Pt4Zn3Al (space group I4/mmm, no. 139)
functional: hybrid DFT (HSE06)
volume: 14.3 Å³/atom

Y6Ru4ZnCd (space group P4/mmm), -1.5% uniaxial strain along [001]
functional: DFT (PBEsol)
volume: 20.3 Å³/atom

C28H16N2 (space group C2/c, no. 15)
functional: r²SCAN+D3(BJ)-ATM
volume: 10.1 Å³/atom
measured: volume = 10.38 Å³/atom (190 K, diffraction)

Ga2Al2Se3S (space group P3m1, no. 156), at a pressure of 1 GPa
functional: rev-vdW-DF2
volume: 23.5 Å³/atom

TiCu2Al (space group P6_3/mmc, no. 194)
functional: SOGGA
volume: 13.6 Å³/atom
measured: TiCu2Al (Fm-3m): volume = 13.66 Å³/atom (diffraction)

Hf2ZrN2 (space group R3m, no. 160), at a pressure of 5 GPa
functional: r²SCAN-L
volume: 13.8 Å³/atom

lutetium tantalate (space group Cmc2_1, no. 36), under uniaxial strain of +3% in the [001] direction
functional: DFT (r2SCAN)
volume: 13.3 Å³/atom
measured: unstrained LuTaO4 (P2/c): volume = 11.92 Å³/atom (diffraction)

Na2TlPO4 (space group I-42m)
functional: hybrid DFT (HSE06)
volume: 14.8 Å³/atom

Mg5NiIn (space group P4/mmm), +0.75% biaxial strain in the (001) plane
functional: PET-OMat-S (machine-learned potential)
volume: 20.9 Å³/atom

EuOs2Fe10 (space group Immm, no. 71)
functional: PBE+U
volume: 13.4 Å³/atom

ordered Hf0.75Zr0.25O2 (space group P-4m2, no. 115), -3% biaxial strain parallel to (110)
functional: DFT (PBEsol)
volume: 10.3 Å³/atom

Au3AgSn3 (space group Cm), -0.5% biaxial strain in the (100) plane
functional: TM
volume: 21.3 Å³/atom

orthorhombic iodine
functional: rev-vdW-DF2
volume: 41.1 Å³/atom
measured: volume = 42.63 Å³/atom (diffraction)

SrSn2Se3 (space group Immm, no. 71), under uniaxial strain of +1.2% in the [010] direction
functional: DFT (PBEsol)
volume: 28.0 Å³/atom

Pb7Si2C3 (space group P3m1, no. 156)
functional: DFT (r2SCAN)
volume: 23.6 Å³/atom

La4CoBi2 (space group Cmmm, no. 65)
functional: hybrid DFT (HSE06)
volume: 30.8 Å³/atom